Computed values

Calculations on geikielite (TiMgO₃) with HSE06 hybrid DFT yield a calculated E_gap of 5.23 eV. When TiMgO3 (R-3) is measured, the band gap is 3.7 eV (geikielite). With r2SCAN meta-GGA, we obtain for TaTiGe₂ (Pmmm, no. 47) a V/N of 16.3 Å3/atom. Calculations on AlBP₂ (R3m, no. 160) (+1% strain applied along the [0001] axis) with HSE06 hybrid DFT yield a calculated E_gap of 1.27 eV. With DFT (PBEsol), we obtain for InAgRb₂Br₄ (P2/m, no. 10) a lowest zone-centre optic mode frequency (negative when imaginary) of -30.29 cm^-1, a mean high-frequency relative permittivity of 3.884 and a n_∞ (orientational average) of 1.971. With r2SCAN meta-GGA, we obtain for AlRu (P2/m, no. 10) a calculated E_gap of 0.00 eV. Measurements on AlRu (Pm-3m) find a band gap of 0 eV (metallic, no gap). With HSE06 hybrid DFT, we obtain for BeZn4Se3Te2 (Imm2) a calculated minimum vertical band gap of 2.237 eV. With r2SCAN meta-GGA, we obtain for Cd3ZnS2Se2 (R3m) a formation enthalpy of -0.81 eV atom⁻¹. Calculations on MgBaPH (P6₃mc, no. 186) (-2% equibiaxial strain in (0001)) with PET-OMAD-S+D3(BJ) (machine-learned potential) yield a lowest zone-centre optic mode frequency (negative when imaginary) of 72.43 cm^-1. With r²SCANh, we obtain for NiO (R-3m, no. 166) (-3% strain applied along the [1-100] axis) a largest local magnetic moment (spin contribution) of 1.668 Bohr magnetons, an energy relative to the unstrained structure of 6.859 meV/atom and a uniaxial normal stress (compression negative) of -8.023 GPa. As measured, unstrained NiO (rhombohedral, R-3m) has an ordered moment of 2 μB (for Ni, neutron diffraction). With HSE06 hybrid DFT, we obtain for Sn₂TiHfC₄ (P3m1, no. 156) a formation enthalpy of 0.27 eV atom⁻¹. With MACE-MPA-0 (machine-learned potential), we obtain for Ga₂Pd₂CaSr (P-3m1, no. 164) (remark: without LO-TO splitting) a top zone-centre optical mode of 173 cm^-1. With HISS+SOC, we obtain for WPt (Pmma) (on the lattice of TaPt) a density of states N(E) averaged over approximately E_F ± 0.2 eV of 0.375 states/eV per atom and an avg. Fermi velocity v_F of 5.825 10⁵ m/s.